Crystal & Space group & System & Functional & Remark & Average volume per atom [A^3/atom] & experiment \\
\hline
orthorhombic NiSi & Pnma, orthorhombic & +2% [001] uniaxial strain & PET-OMat-S (machine-learned potential) & doubtful: it relaxed to a cell whose proportions differ from the given one's by over 8% & 12.2 & unstrained NiSi (Pnma): volume 12.09 Å³/atom (diffraction) \\
AlF₃ & Pm-3m, cubic & +0.75% biaxial strain parallel to (111) & DFT (PBEsol) & - & 11.8 & unstrained AlF3 (R-3c): volume 10.92 Å³/atom (diffraction) \\
Ge₂SnN₄ & Pm, monoclinic & - & r2SCAN meta-GGA & - & 13.7 & - \\
Na₂CuCl₃ & P-3m1, trigonal & under 6 GPa & DFT (PBEsol) & - & 17.3 & - \\
Ga₄PAsSb₂ & Pm, monoclinic & - & r2SCAN meta-GGA & - & 25.0 & - \\
Cd₄Te₃Se & P-43m, cubic & - & bond-order (force field) & - & 32.3 & - \\
Ag2CoAl & P3m1 & at 2.5 GPa & MACE-MPA-0 (machine-learned potential) & - & 15.0 & - \\
AlGa3P4 & P-43m & +1.5% biaxial strain in the (001) plane & PET-OMAD-S (machine-learned potential) & - & 20.5 & - \\
MgCdZn₂Te₄ & Cm, monoclinic & +2.25% biaxial strain parallel to (001) & PBE+D3(BJ) & - & 31.3 & - \\
Ni₂GeSi & Pmc2₁, orthorhombic & -1% [010] uniaxial strain & DFT (PBE) & - & 13.0 & - \\
BaCdPb₂ & Amm2, orthorhombic & - & DFT (PBEsol) & - & 35.3 & - \\
BaTiGe & P4/nmm, tetragonal & +0.8% biaxial strain parallel to (001) & r2SCAN meta-GGA & - & 33.0 & - \\
PbGe2SnTe5 & P3m1 & P3m1 order with 30% unlike pairs & rev-vdW-DF2 & - & 30.3 & - \\
Ga5P3As2 & R3m & - & SevenNet-l3i5 (machine-learned potential) & - & 21.9 & - \\
Cd2HgZnSe4 & Cm & -1% biaxial strain in the (001) plane & PET-OMat-S (machine-learned potential) & - & 28.2 & - \\
TiO₂ & P3₂21, trigonal & - & MACE-MPA-0 (machine-learned potential) & - & 19.7 & TiO2 (P42/mnm): volume 10.39 Å³/atom (diffraction) \\
TiTaNb2Co8 & R3m & -1.5% biaxial strain in the (0001) plane & r2SCAN meta-GGA & - & 12.0 & - \\
Pd2GeSi & Pmc21 & - & DFT (PBEsol) & - & 15.2 & - \\
Hf3TiN4 & Pm-3m & - & r2SCAN meta-GGA & - & 11.1 & - \\
orthorhombic KNbO₃ & - & - & r2SCAN meta-GGA & - & 13.0 & volume 12.94 Å³/atom (diffraction) \\
BiAlN₂ & R-3m, rhombohedral & under 12 GPa & PET-MAD-S 1.6 (machine-learned potential) & - & 11.5 & - \\
Cu₂NCl & C2, monoclinic & - & DFT (PBEsol) & - & 14.2 & - \\
TiTaCr₂C₂ & P4mm, tetragonal & - & SevenNet-0 (machine-learned potential) & - & 11.0 & - \\
MnFeCoNi & Pmmm & - & DFT (PBEsol) & - & 11.4 & - \\